crystal; space group; system; theory; result; experimental value
triclinic FeMoO₇V; P1̄, #2; -; r²SCAN+U; "largest atomic moment 4.01 μB; magnetisation 0.00 T; lead of parallel spins over the best other order -5.1 meV per magnetic atom"; ordered moment = 4 μB (for Fe, at 4 K, by neutron diffraction)
orthorhombic CaO₆V₄; Cmcm, #63; -; HSE06 hybrid DFT; computed band gap 1.21 eV; -
tetragonal AsBa₄BiO; I4mm, #107; -; r²SCAN+rVV10; magnetic moment 0.00 μB per atom; -
orthorhombic AlInS₂Se; Cmc2₁, #36; -; AMSET (on r²SCAN's bands); "mobility of electrons in the cell 76.8 cm²/(V s); mobility of holes in the cell 14.1 cm²/(V s)"; -
tetragonal CaO₉Sr₂Ti₃; P4/mmm, #123; -; DD-r²SCANH with spin-orbit coupling; computed band gap 3.76 eV; -
Sc6SbSe4; Cmcm; (001) surface; r2SCAN meta-GGA; surface energy 0.80 J/m²; -
orthorhombic CaO₄Rh₂; Pnma, #62; -; HSE06 hybrid DFT; "computed least direct gap 2.80 eV; computed band gap with spin-orbit coupling 2.79 eV"; -
cubic In₄Mn; Im3̄m, #229; -; PBEsol+DMFT at 600 K with a fixed double counting; magnetic ions' share of the states at the poorer edge of the gap by DMFT, taken as 0 if there is no gap or a wide band sets it 0.00 %; -
TiPt2; Immm; -; r2SCAN meta-GGA; volume 15.2 Å³ per atom; -
orthorhombic B₂C₄Ca; Amm2, #38; (100) facet; r2SCAN meta-GGA; surface energy 1.29 J/m²; -
rhombohedral GeP₂S₆; R3, #146; light: sun, lifetime: 1, gap: G0W0, bands: semilocal; AMSET (on r²SCAN's bands); "mobility of electrons in the cell 59.8 cm²/(V s); mobility of holes in the cell 7.0 cm²/(V s)"; -
monoclinic AgF₄Li; C2/c, #15; -; r2SCAN meta-GGA; "shear modulus 22 GPa; Young's modulus 56 GPa"; -
tetragonal Fe₄Pt; I4/m, #87; (310) facet; r2SCAN meta-GGA; work function 4.80 eV; -
VCr3; Fm-3m; -; OFR2; magnetic moment 0.00 μB per atom; -
tetragonal Au₂Y; I4/mmm, #139; (112) facet; r2SCAN meta-GGA; surface energy 1.19 J/m²; -
orthorhombic C₂TiV₂; Immm, #71; -; r²SCAN+DMFT at 600 K with a fixed double counting, paramagnetic; "paramagnet's gap by DMFT 0.0 eV; mass enhancement by DMFT 1.18; instantaneous local moment by DMFT 1.736 μB; lasting local moment by DMFT 0.07 μB"; -
ZnZr6N3; P21/m; -; r2SCAN meta-GGA; volume 16.0 Å³ per atom; -
orthorhombic CoNiSi; Pnma, #62; (001) facet; r2SCAN meta-GGA; surface energy 2.23 J/m²; -
Cu3HfSe4; P-43m; -; r2SCAN meta-GGA; computed band gap 0.00 eV; -
monoclinic Co₃CsO₆; C2/m, #12; -; r²SCAN+U; volume 14.5 Å³ per atom; -
LaAsTe; Pnma; -; r²SCANh; magnetic moment 0.00 μB per atom; -
triclinic AlLiO₈Si₃; P1̄, #2; -; diffusion Monte Carlo on cohesion (with LDA's fixed nodes); cohesive energy by diffusion Monte Carlo 6.28 eV per atom; -
orthorhombic Ba₄MgN₆Si₂; Fddd, #70; -; derived from diffusion Monte Carlo on cohesion (with LDA's fixed nodes) and from the RPA on formation and cohesion (on r²SCAN's orbitals); shortfall of the RPA's cohesive energy 0.13 eV per atom; -
spinel MgS₄Y₂; -; -; r2SCAN meta-GGA; "density 3.17 g/cm³; energy above competing phases 11 meV/atom; cohesive energy 5.30 eV/atom"; MgS4Y2 (α, Yb3S4 type, Pnma): density = 3.64 g/cm³ (low-temperature modification, X-ray)
orthorhombic NbSi; Cmcm, #63; (101) facet; r2SCAN meta-GGA; surface energy 1.44 J/m²; -
BaLa2H7; I4/mmm; -; r2SCAN meta-GGA; volume 14.9 Å³ per atom; -
orthorhombic Cu₁₃Li₃; Amm2, #38; (111) facet; r2SCAN meta-GGA; surface energy 1.31 J/m²; -
Ba4SnS5; R-3m; -; r²SCAN+rVV10; "shear modulus 26 GPa; Young's modulus 66 GPa"; -
rhombohedral O₈Rb₂Se₂Sr; R3̄m, #166; -; r2SCAN meta-GGA; formation energy -1.70 eV per atom; -
SiSeS; P21/c; -; HSE06+D3; computed band gap 3.36 eV; -
orthorhombic AuGa₅Ti₆; Immm, #71; -; r2SCAN meta-GGA; "shear modulus 72 GPa; Young's modulus 182 GPa"; -
orthorhombic InRh₂Si; Pmmn, #59; (101) facet; r2SCAN meta-GGA; work function 4.59 eV; -